Simulation summary

Q: What does PET-OMAD-S (machine-learned potential) give for rhombohedral Hf-Pd-Al compound HfPd4Al3 (space group R-3m, no. 166)?
A: The G_VRH is 44.62 GPa, the isotropic Young's modulus in the Voigt–Reuss–Hill (VRH) scheme is 122.2 GPa, the elastic constant C11 is 231.4 GPa, the elastic constant C12 is 116.1 GPa, the elastic constant C13 is 127.5 GPa and the elastic constant C33 is 199.0 GPa.

Q: What does r2SCAN+D3(BJ) give for 1T'-TaTe2 (space group C2/m)?
A: The average volume per atom is 27 Å³/atom.
In experiments on it, the volume is 26.32 Å³/atom (diffraction).

Q: What does r2SCAN give for the (110) surface plane of tetragonal Ta-Nb-Mn compound Ta3Nb4Mn (space group P4/mmm, no. 123) (4.5 Å thick layer)?
A: The degree of spin polarisation around E_F is 1.32 % and the largest single-site spin moment (m_max) is 3.517 μB.

Task: estimate the r2SCAN+rVV10 result for As substituting for Se in Mo2SeTe3 (space group P2/m) (1 in 4) (remark: doubtful).
Answer: substitution energy 1.3 eV

Q: What does HISS give for the (100) surface plane of tetragonal V-Al compound V5Al3 (space group I4/mmm, no. 139) (5.5 Å thick layer)?
A: The work function Φ is 4.3 eV.

Q: What does HISS give for the (010) surface plane of monoclinic Y-Co-Ag compound Y4CoAg (space group C2/c, no. 15) (12.1 Å thick layer)?
A: The calculated band gap is 0.0 eV.

Q: What does PET-OMAD-S (machine-learned potential) give for monoclinic ordered In0.125Ga0.375Al0.5Sb (space group C2, no. 5)?
A: The average volume per atom is 30 Å³/atom.

Q: What does HSE06 give for a neutral vanadium-on-Ta antisite defect (site 3 of 3) in hexagonal tantalum niobium vanadium nitride (Ta4NbVN6) (space group P-6, no. 174) (pure-element reservoirs, 36-atom supercell) (remark: doubtful: it includes the strain energy of another functional's geometry)?
A: The formation enthalpy is 1.0 eV.

Task: estimate the r2SCAN result for the (101) surface plane of tetragonal Mn-Zn-Ga compound Mn5ZnGa4 (space group P4/mmm, no. 123) (7.9 Å thick layer).
Answer: work function Φ 4.2 eV

Task: estimate the r2SCAN result for the (10-10) surface plane of hexagonal Sc-Ru-In compound ScRuIn (space group P-62m, no. 189) (10.9 Å thick layer).
Answer: work function Φ 4.2 eV

Q: What does r2SCAN give for the (100) surface plane of tetragonal Ni6SbTe2 (space group I4mm, no. 107) (5.6 Å thick layer)?
A: The mean distance to the closest neighbouring atom is 2.460 Å and the minimum interatomic distance is 2.333 Å.

Q: What does LAK give for substitutional As on the Te site (AsTe) (next to 1 Bi and 5 Sb) in a sheet of BiSb3Se4Te2 (on 1 of 4 sublattice sites) (remark: doubtful)?
A: The work function Φ is 5.7 eV.

Task: estimate the r2SCAN result for Ba substituting for Sr in SrTiVO5 (space group C2/c) (1 in 4) (remark: doubtful: the cells may differ in a second way, such as a distortion that only some of them made, so their differences needn't come from the stated change).
Answer: electronic density of states near the Fermi level (within about 0.4 eV) 0.182 states/eV per atom, degree of spin polarisation around E_F 92.73 % and largest single-site spin moment (m_max) 1.028 μB

Task: estimate the r2SCAN result for the (100) surface plane of tetragonal ordered CdSe0.6Te0.4 (space group I-4m2, no. 119) (4.4 Å thick layer).
Answer: ionization energy 5.7 eV

Q: What does PBEsol+DMFT give for Pb substituting for Al in MnAlSi (space group P4/nmm) (1 in 8)?
A: The maximum dynamically screened moment of a d shell in the paramagnetic state is 2.010 μB and the largest instantaneous d-electron local moment is 2.603 μB.

Task: estimate the HSE06 result for a neutral Ga-on-Tl antisite defect (GaTl) (site 1 of 2) in rhombohedral yttrium thallium gallium iodide (YTl2GaI6) (space group R3, no. 146) (simulation box of 30 atoms).
Answer: calculated widest DOS gap near the Fermi level E_F 3.298 eV and calculated highest occupied to lowest unoccupied eigenvalue gap 3.298 eV

Q: What does LDA give for a two-dimensional crystal of monoclinic ScBiSb2Se6 (space group Cm, no. 8) (2-layer)?
A: The calculated band gap is 0.3 eV.

Task: estimate the r2SCAN+D3(BJ) result for the neutral O self-interstitial (O_i) in triclinic V2OF4 (space group P-1, no. 2) (pure-element reservoirs, 28-atom supercell).
Answer: formation enthalpy -0.2 eV

Q: What does HSE06 give for the (100) surface plane of orthorhombic palladium sulfide (Pd3S) (space group Cmcm, no. 63) (7.3 Å thick layer)?
A: The electronic density of states near the Fermi level (within about 0.2 eV) is 0.290 states/eV per atom.

Q: What does HISS give for the (001) surface plane of tetragonal barium indium oxide (Ba4In2O) (space group I41/amd, no. 141) (7.6 Å thick layer) (remark: doubtful: it includes the strain energy of another functional's geometry)?
A: The surface energy σ is 0.5 J/m^2.

Q: What does v2-sregTM give for the (110) surface plane of tetragonal Ir-Pt compound IrPt8 (space group I4/mmm, no. 139) (11.7 Å thick layer)?
A: The work function Φ is 5.7 eV.

Task: estimate the HISS result for the (111) surface plane of cubic rubidium manganese iodide (Rb2MnI6) (space group Fm-3m, no. 225) (12.8 Å thick layer).
Answer: calculated band gap 0.3 eV

Q: What does RS-DDH give for substitutional Sb on the Pb site (SbPb) in orthorhombic HPbOI (space group Pnma, no. 62) (doped with 12.5% antimony)?
A: The calculated highest occupied to lowest unoccupied eigenvalue gap is 1.893 eV, the total spin moment m_s of the cell is 1 μB and the largest single-site spin moment (m_max) is 0.178 μB.

Q: What does PBEsol give for monoclinic K3BAs2 (space group C2/c, no. 15)?
A: The average volume per atom is 30 Å³/atom.

Q: What does HSE06 give for substitutional Mn on the Ge site (MnGe) in tetragonal zirconium germanate (ZrGeO4) (space group I41/a, no. 88) (on 1 of 4 sublattice sites)?
A: The calculated widest DOS gap near the Fermi level E_F is 3.116 eV, the calculated highest occupied to lowest unoccupied eigenvalue gap is 3.116 eV, the total spin moment m_s of the cell is 3 μB and the largest single-site spin moment (m_max) is 2.646 μB.

Task: estimate the r2SCAN result for tetragonal Sn-Hg-Bi compound Sn2HgBi2 (space group P4/mbm, no. 127).
Answer: average volume per atom 31 Å³/atom

Q: What does PBEsol give for a neutral Ni vacancy defect (Va_Ni) (next to 7 Si and 1 V) in trigonal vanadium cobalt nickel silicide (V2CoNi2Si4) (space group P3m1, no. 156) (simulation box of 36 atoms)?
A: The electronic density of states near the Fermi level (within about 0.4 eV) is 0.754 states/eV per atom, the degree of spin polarisation around E_F is 13.02 %, the total spin moment m_s of the cell is 6.365 μB and the largest single-site spin moment (m_max) is 0.854 μB.

Q: What does MS-PBEl give for a neutral Ga vacancy defect (VGa) (site 2 of 4) in triclinic ordered In0.5Ga0.5Se0.875Te0.125 (space group P1, no. 1) (simulation box of 32 atoms)?
A: The calculated widest DOS gap near the Fermi level E_F is 0.652 eV and the calculated highest occupied to lowest unoccupied eigenvalue gap is 0.000 eV.

Q: What does GW (G0W0@PBEsol) give for the (110) surface plane of tetragonal zinc(II) oxide (ZnO) (space group I4/m, no. 87) (5.8 Å thick layer)?
A: The calculated minimum vertical band gap is 4.037 eV.
Experimentally, bulk ZnO (wurtzite, P63mc) has a band gap of 3.37 eV (bulk).

Q: What does r2SCAN+rVV10 give for the (100) surface plane of monoclinic Ti-Pt-Zn compound Ti2Pt3Zn (space group C2/m, no. 12) (4.1 Å thick layer)?
A: The total magnetic moment per atom is 0.0 μB per atom.

Q: What does PBEsol give for substitutional Rh on the Co site (RhCo) in tetragonal CaCo2SiP (space group I4mm, no. 107) (on 1 of 10 sublattice sites)?
A: The electronic density of states near the Fermi level (within about 0.4 eV) is 0.609 states/eV per atom.

Task: estimate the PBEsol result for the (110) surface plane of tetragonal Ta-Au-Cu compound TaAu2Cu (space group P4mm, no. 99) (6.1 Å thick layer).
Answer: work function Φ 4.7 eV